Calculated properties

TlGa2AlAs4 (I-4) was studied in DFT-r2SCAN, where its D_calc equals 5.69 g/cm³, its signed distance to the hull of all other phases (positive above) equals 41 meV per atom and its energy of cohesion equals 3.21 eV/atom.
Within DFT-HSE06, InBAs2 (I-42d) is found to have a calculated bandgap energy of 1.29 eV.
the CuBa10B5N12 (110) surface (I-42m, tetragonal) was studied in DFT-r2SCAN (remark: may be polar), where its specific surface energy equals 0.67 J m⁻².
Bi2Gd16O27 (C2/m, monoclinic) was studied in DFT-r2SCAN (remark: the magnetic order is undecided), where its net magnetic moment μ equals 0.31 μB/atom.
Within DFT-r2SCAN, the Re6Hf2Y (010) surface (Cmcm, orthorhombic) is found to have a WF of 3.71 eV.
Experiment gives MoCaO4 (I41/a) a formation enthalpy of -1541.4 kJ/mol (single crystal, 298 K). MoCaO4 (I41/amd, tetragonal) was studied in DFT-r2SCAN, where its formation energy equals -2.71 eV/atom.
Cd3(CO3)(SeO3)(OH)2 (Pnma, orthorhombic) was studied in a hybrid's calculation of manganese's light (HSE06 ΔSCF on r2SCAN+U's structure, scaled to measurement), where its Mn²⁺ emission energy equals 1.83 eV.
Pd2AcAs2 (I4/mmm, tetragonal) was studied in DFT-r2SCAN, where its calculated bandgap energy equals 0.00 eV.
Within DFT-r2SCAN, Sr3As2O6 (R-3, rhombohedral) is found to have a V/N of 16.0 Å^3/atom.
The (112) surface of V5W3Re10Al2 (I4/mmm) was studied in DFT-r2SCAN, where its WF equals 4.05 eV.
Within DFT-r2SCAN, HfCdO3 (Pnma, orthorhombic) is found to have a net magnetic moment μ of 0.00 μB/atom.
BaYCuSe3 (Cmcm) was studied in DFT-HSE06, where its calculated min. direct gap equals 2.10 eV.
SnSr3S4 (I-43m, cubic) was studied in DFT-r2SCAN, where its V/N equals 27.0 Å^3/atom.
Within DFT-r2SCAN, Co4FeCrSi2 (P4/mmm, tetragonal) is found to have a V/N of 10.9 Å^3/atom.
Within HSEsol, AlCd8MgAg15Ge7Se32 (P1, triclinic) is found to have a V/N of 25.7 Å^3/atom.
the Pt7Sc3Si4 (112) surface (C2/m, monoclinic) was studied in the study of adsorption in HSE06 (starting from r2SCAN's structures), where its HSE06 ΔE_ads(H) equals -0.49 eV, its HSE06 ΔE_ads(S) equals -1.53 eV and its hydrogen adsorption energy minus sulfur adsorption energy with the HSE06 hybrid functional equals 1.05 eV.